Computed values

ZnIn₂TeSe₃ (space group P1, no. 1), F atom occupying a Te lattice site (F_{Te})
functional: HSE06 hybrid DFT
transition level above valence band (+1/-1): 1.22 eV
transition level below conduction band (+1/-1): 0.44 eV

MgCd₂Se₃ (010) (space group Imm2, no. 44), CdSe termination above MgSe, from the bulk band edges
functional: r2SCAN+rVV10
electron affinity: 4.67 eV

TiSn₃O₈ (space group Immm, no. 71), Al atom occupying a Ti lattice site (Al_{Ti})
functional: r2SCAN with HSE06 band edges
remark: further charges may be stable
unpaired electrons (charge 0): 1
unpaired electrons (charge -1): 0.00

CdZn₃Te₄ (space group P4̄3m, no. 215), Te-on-Cd antisite defect (Te_{Cd})
functional: HSE06 hybrid DFT
remark: further charges may be stable
transition level above valence band (+2/+1): 0.30 eV
transition level below conduction band (+2/+1): 1.74 eV
transition level above valence band (+1/0): 0.51 eV
transition level below conduction band (+1/0): 1.53 eV
transition level above valence band (0/-2): 1.52 eV
transition level below conduction band (0/-2): 0.52 eV

spinel cobalt ferrite (space group Fd3̄m, no. 227), neutral vacant Co site (Va_{Co}), Co-rich regime
functional: r2SCAN+U
formation energy: 4.06 eV

monoclinic InSe (space group C2/m), (001) surface, ending in Se over In, from the bulk band edges
functional: HSE06 hybrid DFT
electron affinity: 4.08 eV
measured: InSe (layered, R3m): electron affinity = 4.45 eV (few layers)

rock salt scandium nitride (space group Fm3̄m, no. 225)
functional: r2SCAN meta-GGA
formation energy: -2.18 eV/atom
measured: formation enthalpy = -284.5 kJ/mol, or -1.474 eV/atom (single crystal, 298 K)

Nb3Al2N (space group P4132), (100) surface, ending in Nb over Al
functional: r2SCAN meta-GGA
tensile surface stress averaged over directions: 1.7 N/m